According to PBE, Ga4AlAsPSb3 (P1) has an energy of mixing ΔE_mix (reference states: Ga4AlAs2Sb3 and Ga4AlP2Sb3, both in space group Cm) of -0.245 meV per atom.

According to PET-OMat-S (machine-learned potential), a neutral Ga-on-In antisite (next to 3 As and 1 P) in In3Ga2P3As2 (Cm) (30-atom cell, from the pure elements) has a defect formation enthalpy ΔHf of -0.4 eV.

According to PET-OMat-S (machine-learned potential), a Ge_Si^× center in Mg4SiGe (R-3m) (+1.6% equibiaxial strain in (0001) ∥ cubic {111}, supercell size: 24 atoms, pure elemental reservoirs) has a defect formation enthalpy ΔHf of -0.4 eV.

Experiment gives Ti (P63/mmc) a mean surface energy of 1.7 J/m². According to CHGNet 0.3.0 (machine-learned potential), the (110) facet of face-centered cubic titanium (thickness t = 18.6 Å) has a specific surface energy of 1.0 J m-2.

According to r2SCAN, the (010) facet of sinoite (disilicon dinitride oxide) (thickness t = 11.1 Å) has a theoretical band gap of 3.7 eV.

At the PBE+D3(BJ) level, a Br_Te center in Bi2TeI (R-3m) (25% Br substitution) shows a cell parameter a of 4.458 Å, a lattice parameter c of 50.93 Å, an average distance from the dopant site to its 3 nearest neighbors of 2.964 Å and a volume change per atom of 0.391 %.

Experiment gives GaS (P63/mmc) an ionisation energy of 6.5 eV (ultraviolet photoemission in ultrahigh vacuum). According to LDA, an ultrathin sheet of GaS (gallium(II) sulfide) (R3m) (3L) has a VBM depth below vacuum of 5.9 eV.

As measured, In2O3 (Ia-3) has an ionisation energy of 8.15 eV. According to PBEsol, the (0001) facet of corundum-type indium sesquioxide (R-3c) (thickness t = 9.7 Å) has a VBM depth below vacuum of 6.6 eV.

At the PBE level, the (10-10) surface of PbSnS2 (R-3m) (4.8 Å film) shows a mean NN distance of 2.639 Å, a film thickness measured between the outermost atomic centers of 3.616 Å and a shortest interatomic distance d_min of 2.583 Å.

According to vdW-DF, a Sb_Si center (next to 2 Ge, 1 Ir and 5 Ni) in IrNi3GeSi3 (Pm) (8.33% Sb substitution) has a mean density of states in a window of roughly ±0.4 eV centred on EF of 0.298 states/eV per atom.

According to LDA, the (100) facet of PrOCl (praseodymium oxychloride) (P4/nmm) (thickness t = 3.9 Å) has a net magnetization of 0.7 μB per atom.

According to PBE, a Mo_Ta center in Ta (tantalum metal) (Im-3m) (12.5% Mo substitution) has a cell parameter a of 3.297 Å, an average distance from the dopant site to its 8 nearest neighbors of 2.856 Å and a volume change per atom of -1.831 %.

At the LDA level, a Vac_P^× center (next to 4 Al) in BAl3P2As2 (P3m1) (periodic cell with 32 atoms) (remark: doubtful: the moment doesn't fit the electron count, so bands are partly filled on this k-mesh) shows a theoretical ε(lowest unoccupied) − ε(highest occupied) of 0.000 eV.

At the rev-vdW-DF2 level, a Vac_S^× center (site 3 of 3) in a sheet of Sn3SiS8 (periodic cell with 24 atoms) (remark: doubtful) shows a VBM depth below vacuum of 6.1 eV.

According to PW91, a film, in (010) orientation, of TiSi (titanium monosilicide) (~8 Å thick, outermost Ti replaced by Nb) has a work function Φ of 3.8 eV.

At the MACE-MPA-0 (machine-learned potential) level, SrCaFe4As4 (Cmmm) shows an incompressibility of 81 GPa.

According to PBE, a Br_S center in shandite-type Co3Sn2S2 (1 out of 8) has a total spin magnetic moment of the cell of 5 μB and a largest atomic spin magnetic moment of 0.588 μB.

At the HSE06 level, the (010) facet of In2Al2N3P (Cm) (thickness t = 3.5 Å) shows an electron affinity χ of 3.3 eV.

At the PBE+D3(BJ) level, HfZrCl8 (P2) shows a GH of 6.48 GPa, a Hill Young's modulus EH of 16.39 GPa, a max. Γ phonon freq. (computed cell) of 392.5 cm⁻¹ and an energy of mixing ΔE_mix (reference states: HfCl4 and ZrCl4, both in space group P2/c) of -0.108 meV per atom.

At the HSE06 level, a sheet of CdO shows a theoretical band gap of 1.1 eV.

According to PBE, SnSi3 (R3m) has a cell parameter a of 4.070 Å, a lattice parameter c of 20.05 Å, a crystallographic density Dx of 3.514 g/cm^3, a mean NN distance of 2.430 Å and an average nearest-neighbor distance around Si (CN = 4) of 2.477 Å.

According to PBE+D3, the (001) facet of barite-type KO4Cl (thickness t = 7.4 Å) (remark: doubtful: it includes the strain energy of another functional's geometry) has a specific surface energy of 0.2 J m-2.

At the PBEsol level, a film, in (110) orientation, of HfC (hafnium monocarbide) (thickness: approx. 14 Å) (remark: doubtful) shows a mean density of states in a window of roughly ±0.2 eV centred on EF of 0.310 states/eV per atom.

According to PBE0@PBE, the (11-20) facet of MgZnO2 (R-3m) (thickness t = 4.6 Å) has an electron affinity χ of 3.6 eV.

According to rSCAN, a Zn_Cu center (site 4 of 4) in CuI (cuprous iodide) (R3m) (25% Zn substitution) has a total spin magnetic moment of the cell of 0.994 μB and a largest atomic spin magnetic moment of 0.300 μB.

According to PBE, the (010) surface of NaAgCo2O4 (C2/m) (7.2 Å film) (remark: doubtful: it includes the strain energy of another functional's geometry) has a specific surface energy of 1.2 J m-2.

According to LDA, V substituting for Mo (site 2 of 2) in W2Mo2SSe7 (Cm) (12.5% V) has a theoretical largest eigenvalue gap in the neighborhood of the Fermi level of 0.713 eV and a theoretical ε(lowest unoccupied) − ε(highest occupied) of 0.000 eV.

At the PBEsol+D3(BJ) level, an ultrathin sheet of Bi2InSbTe6 (remark: doubtful) shows an electron affinity χ of 5.0 eV.

Experiment gives MgO (Fm-3m) a mean surface energy of 1 J/m² (298 K). At the PBE level, the (110) facet of B3 magnesia (thickness t = 8.2 Å) shows a specific surface energy of 1.3 J m-2.

According to PET-OMat-S (machine-learned potential), a Fe_Pt center in PtNiCu6 (P4/mmm) (1 out of 4) has a substitution energy of 1.3 eV.

According to GFN1-xTB (tight binding), Si4Ge3C (P-43m) has a mean density of states in a window of roughly ±0.4 eV centred on EF of 0.169 states/eV per atom and an energy of mixing ΔE_mix (reference states: SiC and SiGe, both in space group F-43m) of 138.4 meV per atom.

According to optB88-vdW, a P_Te center (site 2 of 4) in a sheet of WMoTe4 (12.5% P substitution) (remark: doubtful) has a mean density of states in a window of roughly ±0.4 eV centred on EF of 0.320 states/eV per atom.